PBEsol+DMFT gives rhombohedral Co1 Cr2 Se6 Ti1 [No. 146] a calculated VBM–CBM gap of 0.00 eV.
DFT (r2SCAN) gives AlRuNi2C [P4/mmm] an elastic stiffness constant C33 of 526.9 GPa, an elastic stiffness constant C44 of 87.13 GPa, a Poisson's ratio (Voigt–Reuss–Hill average) of 0.313, a longitudinal wave speed cL in a polycrystal of 6.986 km s⁻¹, an aggregate shear-wave velocity VS of 3.646 km s⁻¹ and a θD from the mean sound velocity of 542.7 K.
MACE-MPA-0 (machine-learned potential) predicts that NaO2I [C2/c] has a volume of 18.4 Å³ per atom.
HISS gives CoCuIn [I4mm] a volume of 13.8 Å³ per atom.
r²SCAN+rVV10 gives monoclinic strontium iron niobate (Sr2FeNbO6) [No. 12] (+2.4% [010] uniaxial strain) (remark: not the ground state) a magnetic moment of 0.50 μ_B/atom.
PBEsol+DMFT gives monoclinic O4 Pd1 Tc1 [No. 14] a largest long-lived d-shell local moment in the paramagnetic state of 0.580 Bohr magnetons, a largest instantaneous d-shell magnetic moment of 1.803 Bohr magnetons and a quasiparticle mass renormalisation of 1.531.
rev-vdW-DF2 gives rhombohedral B4 C1 Cl6 O1 [No. 160] (remark: doubtful: the result may have an error that comes from the set-up or the analysis) a mh* (harmonic average over directions) of 5.238 m0.
Experimentally, Nb3In (Pm-3n) has a volume of 18.64 Å³/atom (diffraction). MACE-MPA-0 (machine-learned potential) gives Nb3In [P4/mmm] a volume of 19.1 Å³ per atom.